Computed values

Task: estimate the BEEF-vdW result for Zr$_{3}$Ta$_{3}$AlIr [R3] (superlattice, 1/1 stacking).
Answer: atomic volume 18.8 A^3/atom

Task: estimate the DFT (r2SCAN) result for Co$_{2}$PtPdCuSi [Pmm2] (superlattice, 1/1 stacking).
Answer: total magnetic moment per atom 0.53 μB per atom

Task: estimate the TPSS result for ZrVCN [Pmma].
Answer: density of states within about 0.4 eV of the Fermi energy 0.518 states/eV per atom

Task: estimate the DFT (r2SCAN) result for NaLaNiCuAs$_{2}$ [P$\bar{6}$m2] (superlattice, 2/2 stacking).
Answer: single-crystal elastic constant C33 53.59 GPa, single-crystal elastic constant C44 29.18 GPa, Poisson's ratio (Voigt–Reuss–Hill average) 0.237, isotropic aggregate V$_{P}$ 4.171 km/s, shear sound speed (polycrystalline) 2.448 km/s and Debye temperature from elastic wave velocities 296.1 K

Q: What does DFT (r2SCAN) give for FeB-type ZrGe?
A: The calculated density is 7.234 g cm⁻³, the average nearest-neighbor distance is 2.700 angstrom, the a-axis length is 7.102 angstrom, the b-axis lattice constant is 3.919 angstrom, the unit cell dimension c is 5.406 angstrom and the average bond length from Zr to its 7 closest atoms is 2.837 angstrom.

Task: estimate the DFT-PBEsol result for SrCaMgPAs [Cmc2$_{1}$].
Answer: a-axis length 4.290 angstrom, b-axis lattice constant 16.53 angstrom, unit cell dimension c 7.143 angstrom, calculated density 3.383 g cm⁻³, average nearest-neighbor distance 2.741 angstrom and average bond length from Sr to its 9 closest atoms 3.348 angstrom

Task: estimate the SevenNet-l3i5 (machine-learned potential) result for In$_{2}$O$_{3}$ [P$\bar{3}$m1].
Answer: formation energy from the elements -1.42 eV atom⁻¹
As measured, In2O3 (Ia-3) has a formation enthalpy of -930.9 kJ/mol, or -1.93 eV/atom (298 K).

Q: What does DFT-PBEsol give for GdAl2 [Fd-3m]?
A: The calculated density is 5.840 g cm⁻³, the average nearest-neighbor distance is 2.928 angstrom, the a-axis length is 7.832 angstrom and the average bond length from Gd to its 16 closest atoms is 3.283 angstrom.
As measured, it has a density of 5.689 g/cm³ (X-ray density) and a = 7.9 Å (powder).

Task: estimate the PBEsol+DMFT result for PtPdCo$_{3}$ [Imm2].
Answer: largest persistent d-electron local moment in the paramagnet 1.300 μB, instantaneous d-shell moment (maximum over sites) 1.790 μB and quasiparticle mass enhancement factor m*/m$_{b}$ 2.912

Task: estimate the vdW-DF3-opt2 result for a sheet of TaSe2 (two layers, parallel, Se over a deeper Se).
Answer: density of states within about 0.2 eV of the Fermi energy 0.577 states/eV per atom

Q: What does DFT (r2SCAN) give for TiVN$_{2}$ [P$\bar{3}$m1] (superlattice, 3/3 stacking)?
A: The calculated density is 5.796 g cm⁻³, the average nearest-neighbor distance is 2.082 angstrom, the a-axis length is 2.955 angstrom, the unit cell dimension c is 14.42 angstrom, the average bond length from Ti to its 6 closest atoms is 2.104 angstrom and the average bond length from V to its 6 closest atoms is 2.069 angstrom.

Q: What does HSE12 give for Hf3Zr3FeSe2 [P31m] (2 + 2 superlattice)?
A: The atomic volume is 18.9 A^3/atom.